PET-OMAD-S (machine-learned potential) gives tetragonal Ba$_{2}$AuAg$_{3}$Ge$_{4}$ (P-4m2, tetragonal) an elastic constant C44 of 22.00 GPa, a Poisson's ratio (Hill average) of 0.340, a longitudinal speed of sound in a polycrystal of 3.458 km/s, a transverse speed of sound in a polycrystal of 1.704 km/s and an elastic Debye temperature of 202.5 K.

HSE gives SrPtF6 (Fm-3m) (+4.5% biaxial strain in the (001) plane) a volume of 22.1 Å³/atom.

HSE gives Bi-IV (Cmce) (+1.5% uniaxial strain along [001]) a calculated band gap of 0.00 eV. Experiment gives Bi (phase not stated) a band gap of 0.8 eV (monolayer, planar honeycomb bonded to SiC(0001), topologically nontrivial gap).

r²SCAN predicts that Sc2In2Al3N7 (Cm) has a shortest distance from Sc to its first shell of neighbours of 2.146 Å and a longest distance from Sc to its first shell of neighbours of 2.316 Å.

HSE gives PbLa3Te4 (Cmmm) a density of states within about 0.2 eV of the Fermi level of 0.554 states/eV per atom.

GGA-PBEsol predicts that orthorhombic Ni$_{3}$Se$_{2}$ (Cmcm, orthorhombic) has a density of states within about 0.2 eV of the Fermi level of 0.790 states/eV per atom.

vdW-DF-cx predicts that trigonal LaRuSbO$_{6}$ (P312, trigonal) has a largest spin moment on one atom of 1.406 μB.

GGA-PBEsol gives rhombohedral Cs$_{3}$TaSeTe$_{3}$ (R3m, rhombohedral) a formation energy of -0.86 eV/atom.

rVV10 predicts that rhombohedral Cu$_{2}$RhF$_{6}$ (R-3, rhombohedral) has a density of 4.653 g/cm³, a mean distance to the nearest neighbour of 1.995 Å, a lattice constant a of 5.406 Å, a lattice constant c of 14.55 Å and a mean distance from the F site to its 2 nearest neighbours of 2.004 Å.

GFN1-xTB (tight binding) predicts that NbS$_{3}$-I (-1.6% biaxial strain in the (001) plane) has a calculated band gap of 0.58 eV. When unstrained NbS3 (P-1) is measured, the band gap is 1.0 eV (photoconduction edge).

r²SCAN gives orthorhombic PdLi$_{4}$ (Immm, orthorhombic) a formation energy of -0.20 eV/atom.

rMS-RPBEl gives hexagonal Mn$_{3}$ZnC$_{2}$ (P6$_{3}$/mmc, hexagonal) (spins ferromagnetic) a magnetic moment of 1.03 μB/atom.

WC gives cubic VCo (Pm-3m, cubic) (+1.5% uniaxial strain along [111]) a density of states within about 0.2 eV of the Fermi level of 1.059 states/eV per atom, a mean Fermi velocity of 2.621 10⁵ m/s, a spin polarisation near the Fermi level of 69.37 % and a largest spin moment on one atom of 1.189 μB.

PBEsol+SOC gives LaPt2Ge2 (I4/mmm) a density of states within about 0.4 eV of the Fermi level of 0.637 states/eV per atom.

r²SCAN gives trigonal Cd$_{2}$Hg$_{4}$S$_{3}$Se$_{3}$ (P3m1, trigonal) a lattice constant a of 4.278 Å, a lattice constant c of 20.94 Å, a density of 6.808 g/cm³, a mean distance to the nearest neighbour of 2.588 Å, a shortest distance from Hg to its first shell of neighbours of 2.567 Å and a longest distance from Hg to its first shell of neighbours of 2.683 Å.

GAM predicts that NbFeBC (P4/nmm) (remark: doubtful) has a magnetocrystalline anisotropy (positive for an easy axis) of 0.077 meV/atom, a magnetocrystalline anisotropy per volume (positive for an easy axis) of 1.271 MJ/m³ and an orbital moment of the most magnetic element of 0.044 μB.

GGA-PBEsol predicts that cubic GeC$_{2}$As$_{4}$ (Pn-3m, cubic) has a volume of 73.7 Å³/atom.

HSE predicts that monoclinic Sc$_{3}$CuAu (P2/m, monoclinic) has a calculated band gap of 0.00 eV.

DFT-LDA gives trigonal W$_{3}$S$_{2}$Te$_{4}$ (P3m1, trigonal) (at 4.5 GPa) a calculated band gap of 0.00 eV.

GW (G₀W₀@r2SCAN) gives rhombohedral ordered Mg$_{0.6}$Hg$_{0.2}$Zn$_{0.2}$S (R3m, rhombohedral) (on the lattice of Cd3HgZnS5) a calculated band gap of 2.21 eV.

v2-sregTM gives tetragonal Fe$_{6}$PtGe (P4/mmm, tetragonal) a magnetic moment of 1.81 μB/atom.

optB88-vdW gives alpha-B (R-3m, rhombohedral) (+1.6% biaxial strain in the (11-20) plane) a hole mass (harmonic mean over directions) of 0.308 m_e. As measured, unstrained B (β-rhombohedral, R-3m) has a hole mass of 1.8 m_e.

GGA-PBEsol predicts that rock-salt TaC (Fm-3m) (-0.8% biaxial strain in the (001) plane) has a volume of 10.8 Å³/atom. Experimentally, unstrained TaC (Fm-3m) has a volume of 11.04 Å³/atom (diffraction).

r²SCAN gives Y2STeH2 (P-3m1) a volume of 17.3 Å³/atom.

SCAN0 predicts that AsSe (P21/c) (-1% uniaxial strain along [010]) has a calculated band gap of 2.58 eV. Measurements on unstrained AsSe (amorphous) find an optical gap of 2.0 eV (approximate).

HSE predicts that Pb4H8N2S2 (C2/c) (on the lattice of Sn4H8N2S2) has an electron effective mass of 0.57 m_e.

CAM-B3LYP+SOC gives rhombohedral In$_{4}$Al$_{3}$N$_{7}$ (R3m, rhombohedral) (on the lattice of Sc4Al3N7) a calculated band gap of 6.11 eV.

N12-SX predicts that triclinic C$_{14}$H$_{4}$S$_{12}$ (P-1, triclinic) (-1.2% biaxial strain in the (010) plane) has a calculated band gap of 2.01 eV.

HSE gives Hg2Zn3Se3Te2 (Cm) a formation energy of -0.55 eV/atom.

rMGGAC gives AlSiSb (P3m1) a calculated smallest direct gap of 0.811 eV.

GGA-PBEsol predicts that triclinic BiPTe$_{2}$S$_{4}$ (P1, triclinic) has a calculated band gap of 1.07 eV.

HSE gives tetragonal CoAl$_{4}$Ni$_{2}$Cu (P4mm, tetragonal) a formation energy of -0.57 eV/atom.